We ran r2SCAN50 on AlGaSnI6 (space group R3) ([1-100] axis strained uniaxially by +0.5%) and found that its calculated minimum direct band gap is 5.052 eV. When BeCdGe2As4 (space group I-4) ([001] axis strained uniaxially by -2%) is calculated with rev-vdW-DF2, the calculated minimum direct band gap is 0.406 eV. We ran HSE06 on In2Al5As6P (space group R3m) and found that its calculated minimum direct band gap is 1.784 eV and its hole effective mass (harmonic mean over directions) is 0.290 m0. We ran r2SCAN+D4 on BaLaS2F (space group P4/nmm) (biaxial ε∥ = -0.5%, (100) plane) and found that its calculated minimum direct band gap is 0.797 eV. We ran HISS on Cd3Hg2SeTe4 (space group R3m) and found that its calculated minimum direct band gap is 0.808 eV. When Sb2AsS2 (space group C2/m) (at 3 GPa) is calculated with HSE12s+SOC, the calculated minimum direct band gap is 0.488 eV. We ran PBEsol on Rb2NaLiS2 (space group P-4m2) and found that its calculated minimum direct band gap is 2.684 eV. We ran HSE06 on Zn2SnSiAs4 (space group I-42m) (biaxial ε∥ = +0.8%, (001) plane) and found that its calculated minimum direct band gap is 0.682 eV, its energy difference ΔE with respect to the unstrained lattice is 1.027 meV atom⁻¹ and its mean in-plane normal stress in the tension-positive convention is 0.865 GPa. We ran SOGGA11-X on Mg3S2Se (space group R3m) and found that its calculated minimum direct band gap is 5.785 eV. When InS (space group Pnnm) is calculated with r2SCAN0, the calculated minimum direct band gap is 3.471 eV. In experiments on InS (Pnnm), the smallest direct gap is 2.58 eV (orthorhombic, single crystal, 10 K, optical absorption). When TlAlS2 (space group I-4m2) (with the lattice vectors of KAlS2) is calculated with HSE06, the calculated minimum direct band gap is 3.024 eV. When MgZnS2 (space group Pna21) (biaxially strained by +1% in the (001) plane, cell otherwise fixed) is calculated with r2SCAN+D4, the calculated minimum direct band gap is 3.414 eV.